Simulation summary

PBE+D3(BJ) predicts that hexagonal BiTeCl [P6_3mc] (remark: without LO-TO splitting) has a maximum zone-center phonon frequency (no LO-TO splitting) of 194 cm-1. MACE-MPA-0 (machine-learned potential) gives hexagonal Fe5Ni [P-6m2] (remark: not the ground state; without LO-TO splitting) a maximum zone-center phonon frequency (no LO-TO splitting) of 204 cm-1. PET-MAD-S 1.6+D3(BJ) (machine-learned potential) gives 2H-WSe2 [P63/mmc] (remark: without LO-TO splitting) a maximum zone-center phonon frequency (no LO-TO splitting) of 313 cm-1. Experimentally, it has a highest zone-centre phonon of 310 cm⁻¹ (resonant Raman scattering). PBE+D3(BJ) gives rhombohedral WSTe [R3m] (+0.5% biaxial strain in the (0001) plane) (remark: without LO-TO splitting) a maximum zone-center phonon frequency (no LO-TO splitting) of 390 cm-1. DFT-LDA gives cuprite (Cu2O) (remark: without LO-TO splitting) a maximum zone-center phonon frequency (no LO-TO splitting) of 689 cm-1. When it is measured, the highest zone-centre phonon is 605 cm⁻¹ (cuprite, single crystal, infrared reflectance with Kramers-Kronig transformation). GGA-PBEsol predicts that tetragonal RbYTiO4 [I4mm] (on the lattice of RbLaTiO4) (remark: without LO-TO splitting) has a maximum zone-center phonon frequency (no LO-TO splitting) of 859 cm-1. PET-OMat-S (machine-learned potential) predicts that trigonal VCrMo4N6 [P3m1] (remark: without LO-TO splitting) has a maximum zone-center phonon frequency (no LO-TO splitting) of 587 cm-1. GGA-PBEsol gives tetragonal In3AsSb2 [I-4m2] (+0.75% biaxial strain in the (001) plane) (remark: without LO-TO splitting) a maximum zone-center phonon frequency (no LO-TO splitting) of 191 cm-1. GFN1-xTB (tight binding) gives In4P2AsSb [P-4m2] (at 8 GPa) (remark: without LO-TO splitting) a maximum zone-center phonon frequency (no LO-TO splitting) of 400 cm-1. MACE-MPA-0 (machine-learned potential) predicts that trigonal Ta2Nb3CN4 [P3m1] (remark: without LO-TO splitting) has a maximum zone-center phonon frequency (no LO-TO splitting) of 556 cm-1. PET-OMAD-S (machine-learned potential) gives Pt3Cd3Al2 [Pmm2] (remark: without LO-TO splitting) a maximum zone-center phonon frequency (no LO-TO splitting) of 298 cm-1. MACE-MPA-0 (machine-learned potential) gives monoclinic CoPt3SiGe3 [Pm] (remark: without LO-TO splitting) a maximum zone-center phonon frequency (no LO-TO splitting) of 301 cm-1. GGA-PBEsol gives fcc ScH2 (+3% biaxial strain in the (001) plane) (remark: without LO-TO splitting) a maximum zone-center phonon frequency (no LO-TO splitting) of 1181 cm-1. MACE-MPA-0 (machine-learned potential) gives Pb5C3Ge2 [R3m] (remark: without LO-TO splitting) a maximum zone-center phonon frequency (no LO-TO splitting) of 832 cm-1. GGA-PBE predicts that trigonal Sn3Bi2 [P-3m1] (on the lattice of Pb3Bi2) (remark: without LO-TO splitting) has a maximum zone-center phonon frequency (no LO-TO splitting) of 90 cm-1. GFN1-xTB (tight binding) predicts that rhombohedral Ga4BAs5 [R3m] (remark: without LO-TO splitting) has a maximum zone-center phonon frequency (no LO-TO splitting) of 588 cm-1.